{"formula": "BaScSe2", "sg": "R-3m, #166", "xc": "DFT-LDA", "mean atomic volume [Å3/atom]": 25}
{"formula": "InGaTeS5", "sg": "P1, #1", "xc": "r2SCAN meta-GGA", "mean atomic volume [Å3/atom]": 28}
{"formula": "MgInNO", "sg": "Pmc21", "xc": "DFT (PBEsol)", "mean atomic volume [Å3/atom]": 14}
{"formula": "SnPbGe2Si8", "sg": "P1, #1", "xc": "r2SCAN meta-GGA", "mean atomic volume [Å3/atom]": 23}
{"formula": "Cd4Hg2S3Te2Se", "sg": "Cm", "xc": "DFT (PBEsol)", "mean atomic volume [Å3/atom]": 28}
{"formula": "coesite (SiO2)", "sg": "C2/c, #15", "case": "-0.5% (010) biaxial strain", "experiment": "unstrained SiO2 (C2/c): volume 12.71 Å³/atom (diffraction)", "xc": "DFT (PBEsol)", "mean atomic volume [Å3/atom]": 11}
{"formula": "BaSr3Hg4In4", "sg": "Pm", "xc": "DFT (PBEsol)", "mean atomic volume [Å3/atom]": 29}
{"formula": "CaPtP", "sg": "P63/mmc, #194", "xc": "DFT-LDA", "mean atomic volume [Å3/atom]": 19}
{"formula": "YScO3", "sg": "P21/m, #11", "xc": "r2SCAN+rVV10", "mean atomic volume [Å3/atom]": 12}
{"formula": "MoRh", "sg": "P4/mmm, #123", "xc": "PET-OMAD-S (machine-learned potential)", "mean atomic volume [Å3/atom]": 14}
{"formula": "Cs2VF4", "sg": "I4/mmm, #139", "xc": "HSE12", "mean atomic volume [Å3/atom]": 19}
{"formula": "NbVRu2", "sg": "P4/mmm, #123", "xc": "HSE06 hybrid DFT", "mean atomic volume [Å3/atom]": 14}
{"formula": "Zr2CuAs4", "sg": "P-4m2, #115", "xc": "DFT (PBEsol)", "mean atomic volume [Å3/atom]": 18}
{"formula": "Cd5Cu", "sg": "Pmmm, #47", "xc": "HSE06 hybrid DFT", "mean atomic volume [Å3/atom]": 20}
{"formula": "WMoSn", "sg": "I4/mmm, #139", "xc": "r2SCAN+rVV10", "mean atomic volume [Å3/atom]": 19}
{"formula": "SiSe2", "sg": "P-3m1, #164", "experiment": "SiSe2 (Ibam): volume 28.25 Å³/atom (diffraction)", "xc": "HSE06+D3", "mean atomic volume [Å3/atom]": 22}